We ran SevenNet-l3i5 (machine-learned potential) on LuYZrTa in Pmm2 (-2.25% biaxial strain in the (001) plane) and found that its volume is 24.3 Å³ per atom.

We ran PET-OMat-S (machine-learned potential) on Au4In3Sn in Pmm2 (+1.5% biaxial strain in the (010) plane) and found that its volume is 22.1 Å³ per atom.

We ran CHGNet 0.3.0+D3(BJ) (machine-learned potential) on K$_{10}$N$_3$I in #187 (under uniaxial strain of +3.6% in the [0001] direction) and found that its volume is 35.9 Å³ per atom.

When VZn$_2$Al in #123 (-3% equibiaxial strain in (100)) is calculated with PET-MAD-S 1.6 (machine-learned potential), the volume is 13.2 Å³ per atom.

We ran PET-MAD-S 1.6 (machine-learned potential) on Ca3GeSe4 in Pm-3m and found that its volume is 25.5 Å³ per atom.

We ran SevenNet-l3i5 (machine-learned potential) on Ge$_7$Si$_3$ in #160 (+1% equibiaxial strain in (11$\bar{2}$0)) and found that its volume is 22.9 Å³ per atom.

We ran DFT (LDA) on Pb$_2$Si$_3$C$_3$Sn$_2$ in #160 and found that its volume is 17.7 Å³ per atom.

We ran optB88-vdW on BaSnCSe in #160 (pressure: 2 GPa) and found that its volume is 30.1 Å³ per atom.

We ran DFT-PBEsol on zinc selenogallate in #40 (-0.5% equibiaxial strain in (001)) and found that its volume is 23.4 Å³ per atom.

We ran PET-OMAD-S+D3(BJ) (machine-learned potential) on Zn$_3$CdSn$_2$O$_8$ in #6 (under uniaxial strain of -3.6% in the [001] direction) and found that its volume is 11.5 Å³ per atom.

We ran r²SCAN+rVV10 on NiPb$_3$P$_4$ in #121 (+2% equibiaxial strain in (100)) and found that its volume is 25.3 Å³ per atom.

When wurtzite MgTe in P63mc (-1.2% biaxial strain in the (0001) plane) is calculated with DFT-PBEsol, the volume is 33.0 Å³ per atom. In experiments on unstrained MgTe (P63mc), the volume is 33.00 Å³/atom (diffraction).

When Gd2Ni21C6 in Fm-3m is calculated with PBE+U, the volume is 10.2 Å³ per atom.

We ran MACE-MPA-0 (machine-learned potential) on Cu$_2$InGaO$_4$ in #164 and found that its volume is 12.9 Å³ per atom.

We ran revTPSS on MnGe$_2$ in #140 and found that its volume is 14.2 Å³ per atom.

We ran MACE-MPA-0 (machine-learned potential) on Co$_2$PdNi in #166 (-1% equibiaxial strain in (0001)) and found that its volume is 12.1 Å³ per atom.